Computed values

We ran HSE06+D3 on orthorhombic Sb2Se3 [Pnma] (-2% uniaxial strain along [001]) and found that its lowest zone-center optical phonon frequency (negative if imaginary) is 13.36 1/cm.
We ran DFT (PBEsol) on Hf3N4V [P-6m2] and found that its E_form is -1.6 eV per atom.
In the lab, Al2TiO5 (Cmcm) shows a refractive index of 2.06 (at 589 nm, greatest principal value). We ran DFT (LDA) on tialite (dialuminium titanium pentaoxide) and found that its ⟨ε_∞⟩ is 4.196 and its directionally averaged long-wavelength refractive index is 2.048.
We ran DFT (PBEsol) on IrRbS2 [R3m] and found that its bulk modulus K is 77 GPa.
As measured, CoPt3 (Pm-3m) has a volume of 14.06 Å³/atom (diffraction). When CoPt3 [Pm-3m] is calculated with DFT (r2SCAN), the volume is 14 Å³/atom.
We ran r²SCAN+D3(BJ) on Br5H2In [P1] and found that its effective mass of electrons is 0.69 m0.
When MoS4Ti [R3m] (-1.6% uniaxial strain along [1-100]) is calculated with r²SCAN+D3(BJ), the volume is 18 Å³/atom.
We ran DFT (r2SCAN) on NTaZr3 [Pm-3m] and found that its volume is 18 Å³/atom.
When NRhTi2 [R-3m] is calculated with DFT (PBEsol), the average DOS within approximately ±0.2 eV of the Fermi level is 0.799 states/eV per atom, the mean magnitude of the group velocity on the Fermi surface is 3.013 10⁵ m/s, the direction-averaged ω_p is 4.509 eV, the intraband plasma energy for polarisation parallel to the basal plane is 5.071 eV, the c-axis Drude plasma frequency is 3.095 eV and the ⟨ρλ⟩ (orientational average) is 8.567 10⁻¹⁶ Ω m².
When KLiO [F-43m] is calculated with DFT (PBEsol), the lowest zone-center optical phonon frequency (negative if imaginary) is 161.8 1/cm, the ⟨ε_∞⟩ is 3.269, the directionally averaged long-wavelength refractive index is 1.808 and the birefringence Δn (n_e − n_o) is 0.000.
We ran DFT (r2SCAN) on CsKNb2O6 [R3m] and found that its effective mass of electrons is 1.49 m0.
We ran hybrid DFT (HSE06) on InPtRh2 [I4/mmm] and found that its theoretical band gap is 0.0 eV.
When Mg2CdHgSe4 [Pm] (+0.5% biaxial strain in the (100) plane) is calculated with DFT (r2SCAN), the lattice parameter along the a axis is 7.310 Å, the b is 4.458 Å, the unit cell dimension c is 7.412 Å, the mass per unit volume is 4.846 g/cc, the average nearest-neighbor distance is 2.599 Å and the shortest Hg–neighbor distance in the first coordination shell is 2.645 Å.
When Cu2HgSnTe4 [I-42m] (+1.5% biaxial strain in the (001) plane) is calculated with r²SCAN0, the volume is 30 Å³/atom.
We ran r²SCAN+rVV10 on ZrNiAgAl [P-6m2] and found that its average DOS within approximately ±0.2 eV of the Fermi level is 0.521 states/eV per atom.
We ran PET-OMat-S (machine-learned potential) on Li2TaNbO6 [Amm2] (+0.5% biaxial strain in the (001) plane) and found that its average lattice thermal conductivity at 300 K is 4.048 W/(m K) and its Tr(κ_L)/3 at 300 K with zero isotopic mass variance is 4.074 W/(m K).
When TiIrRhCu [F-43m] is calculated with PET-OMAD-S (machine-learned potential), the E_form is -0.5 eV per atom.
When CuGeLaY [Amm2] is calculated with DFT (PBEsol), the ν (Hill average) is 0.296, the longitudinal wave speed c_L in a polycrystal is 4.074 km s⁻¹, the speed of sound (shear waves, polycrystal) is 2.192 km s⁻¹ and the θ_D^el is 254.3 K.
We ran DFT (r2SCAN) on K3Na4RbS4 [I4mm] (+5.4% shear strain between [100] and [001]) and found that its strain-induced change in total energy is 2.905 meV per atom and its shearing stress (τ) is 0.658 GPa.
We ran DFT (PBEsol) on CeGa6Ir2La [Amm2] and found that its volume is 19 Å³/atom.
When MgMnO2 [P4/mmm] is calculated with PET-OMat-S (machine-learned potential) (remark: not the ground state), the θ_D^el is 635.2 K.
We ran DFT (r2SCAN) on Cd3Cl2Te2 [I2_13] and found that its E_form is -0.8 eV per atom.
As measured, N2 (Pa-3) has an optical gap of 8.5 eV (film, 6 K, VUV absorption). When elemental nitrogen [P6_3/mmc] is calculated with DD-PBE0, the theoretical minimum direct band gap is 14.68 eV.
We ran DD-RSH-CAM on GaTaO4 [Cmmm] (+3% uniaxial strain along [010], other dimensions held) and found that its theoretical minimum direct band gap is 4.664 eV.
When Ag2HISe [P2_1/m] (on the lattice of K2HSeI) is calculated with DFT (LDA) (remark: doubtful: a control may not isolate what it is meant to, or may not be quite as described), the theoretical band gap is 1.3 eV.
We ran rVV10 on Mg3SeTe5Zn3 [Cm] and found that its volume is 30 Å³/atom.
When caesium hexafluoroosmate(V) [R-3m] is calculated with optB86b-vdW, the highest spin magnetic moment among all atomic sites is 2.174 μB.
We ran PBEsol+SOC on Al4Ga3InLa2 [Amm2] (+1.6% uniaxial strain along [001], other dimensions held) and found that its average DOS within approximately ±0.2 eV of the Fermi level is 0.512 states/eV per atom.
When Al3Co2Ir [Cmmm] is calculated with PBEsol+DMFT, the theoretical band gap is 0.0 eV.
We ran TPSS on CoPtRh2 [I-4m2] (on the lattice of RuRh2Pt) and found that its total magnetic moment per atom is 0.6 Bohr magnetons per atom.
We ran DFT (LDA) on Pt2Y3Zn [P4/mmm] and found that its volume is 20 Å³/atom.
We ran DFT (PBEsol) on Ba2CaMgSe4 [P2/m] and found that its static relative permittivity is 17.